DFT results

CdAl₄As₄S (Cm), temperature: 300, grain: 20
functional: Boltzmann equation in r²SCAN
mean κ_lat at T = 300 K obtained by solving the phonon Boltzmann equation with r2SCAN force constants: 11.78 W/(m K)
lowest directional κL at 300 K (r2SCAN, phonon BTE): 9.44 W/(m K)
ratio of largest to smallest principal lattice thermal conductivity at 300 K from the phonon Boltzmann equation at the r²SCAN level: 1.63
⟨Γ/ω⟩ (phonon BTE, r2SCAN, 300 K): 0.61 %
ratio of coherence conductivity κc to total lattice thermal conductivity κL at 300 K (BTE with the r2SCAN functional): 0.63 %
direction-averaged κL (r2SCAN, 300 K, 20 nm grains): 2.66 W/(m K)

CaNb₂O₄ (Pbcm), temperature: 300
functional: Boltzmann equation in r²SCAN
mean κ_lat at T = 300 K obtained by solving the phonon Boltzmann equation with r2SCAN force constants: 16.86 W/(m K)
lattice thermal conductivity along the least conductive direction at 300 K (r2SCAN): 4.94 W/(m K)
ratio of largest to smallest principal lattice thermal conductivity at 300 K from the phonon Boltzmann equation at the r²SCAN level: 4.79
⟨Γ/ω⟩ (phonon BTE, r2SCAN, 300 K): 0.63 %
ratio of coherence conductivity κc to total lattice thermal conductivity κL at 300 K (BTE with the r2SCAN functional): 2.25 %

CuZnGaSe₃ (Cm), temperature: 300
functional: Boltzmann equation in r²SCAN+rVV10
mean κ_lat at T = 300 K obtained by solving the phonon Boltzmann equation with r2SCAN force constants: 8.97 W/(m K)
lowest directional κL at 300 K (r2SCAN, phonon BTE): 8.52 W/(m K)
ratio of largest to smallest principal lattice thermal conductivity at 300 K from the phonon Boltzmann equation at the r²SCAN level: 1.11
⟨Γ/ω⟩ (phonon BTE, r2SCAN, 300 K): 1.79 %
ratio of coherence conductivity κc to total lattice thermal conductivity κL at 300 K (BTE with the r2SCAN functional): 1.19 %

stannite-type Cu₂ZnSnS₄, temperature: 300
functional: Boltzmann equation in r²SCAN
mean κ_lat at T = 300 K obtained by solving the phonon Boltzmann equation with r2SCAN force constants: 9.75 W/(m K)
lattice thermal conductivity along the least conductive direction at 300 K (r2SCAN): 9.30 W/(m K)
ratio of largest to smallest principal lattice thermal conductivity at 300 K from the phonon Boltzmann equation at the r²SCAN level: 1.07
⟨Γ/ω⟩ (phonon BTE, r2SCAN, 300 K): 1.99 %
ratio of coherence conductivity κc to total lattice thermal conductivity κL at 300 K (BTE with the r2SCAN functional): 1.64 %
lab value: thermal conductivity = 3 W/(m K) (300 K, measured total conductivity of a poor electrical conductor)